First-principles data

HSE06 gives CsLiIn2Br8 in R32 a calculated energy gap of 3.95 eV.

HSE06 predicts that MnNi3Se8 in R-3m has a calculated energy gap of 0.00 eV.

r2SCAN predicts that ZnRhSc in Cmcm has a calculated energy gap of 0.00 eV.

HSE06 predicts that C2H2CaO4 in P4_32_12 has a calculated energy gap of 6.49 eV.

HSE06 predicts that K2BaHgCl6 in R3 has a calculated energy gap of 4.35 eV.

HSE06 gives MgPbAg2Cl6 in R3 a calculated energy gap of 4.41 eV.

HSE06 predicts that BaFe2S3 in Pm has a calculated energy gap of 2.11 eV. As measured, BaFe2S3 (Cmcm) has a band gap of 0.16 eV (Arrhenius fit of resistivity).

r2SCAN+rVV10 gives K2NpBr4Cl2 in C2/m a calculated energy gap of 1.77 eV.

HSE06 gives Tl3Y2NpTe6 in C2/m a calculated energy gap of 1.08 eV.

HSE06 gives CaFeSiO5 in C2/c a calculated energy gap of 0.99 eV.

HSE06 predicts that TiU3K4O12 in I4/mmm has a calculated energy gap of 2.78 eV.

HSE06 gives Rb3KNa2Bi2 in P3m1 a calculated energy gap of 0.38 eV.

r2SCAN gives AuCuCaSi2 in I-4m2 a calculated energy gap of 0.00 eV.

r2SCAN+rVV10 gives NaSmCl4 in P-1 (remark: 4f levels left out) a calculated energy gap of 4.82 eV.

HSE06 predicts that MnHgRbBr5 in C2/c has a calculated energy gap of 2.49 eV.

r2SCAN predicts that Y2O2Se in P6_3/mmc has a calculated energy gap of 2.48 eV.

r2SCAN gives YHf4Rh5 in P4/mmm a calculated energy gap of 0.00 eV.

HSE06 predicts that Al2PuCmO6 in Cm has a calculated energy gap of 3.10 eV.

r2SCAN+rVV10 predicts that Ca2Pb3SnTe6 in C2/m has a calculated energy gap of 1.04 eV.

HSE06 gives CaN2F2 in C2/m a calculated energy gap of 8.46 eV.

HSE06 predicts that Ni3CoSe4 in P-43m has a calculated energy gap of 0.00 eV.

r2SCAN gives InRhNbLi in F-43m a calculated energy gap of 0.74 eV.

HSE06 predicts that TlLiPo in P4/nmm has a calculated energy gap of 1.12 eV.

HSE06 predicts that N2H8MoCl6 in C2/m has a calculated energy gap of 1.43 eV.

HSE06 predicts that LiTaO3 in Pnma has a calculated energy gap of 4.77 eV. In the lab, LiTaO3 (R3c) shows a band gap of 4.8 eV (powder, UV-vis diffuse reflectance).

r2SCAN+U gives VMnMg30O32 in P4/mmm a calculated energy gap of 2.47 eV.

r2SCAN predicts that MgY7 in Fm-3m has a calculated energy gap of 0.00 eV.

r2SCAN+rVV10 predicts that Bi2Sr3O in Pbam has a calculated energy gap of 0.00 eV.

HSE06 gives C3H12CuN2O9S in P-1 a calculated energy gap of 4.29 eV.

HSE06 predicts that C28H30N4O2S2 in P-1 has a calculated energy gap of 1.46 eV.

r2SCAN predicts that AlCuNi14 in Amm2 has a calculated energy gap of 0.00 eV.

HSE06 predicts that TaCaCsS4 in P2_1/m has a calculated energy gap of 3.43 eV.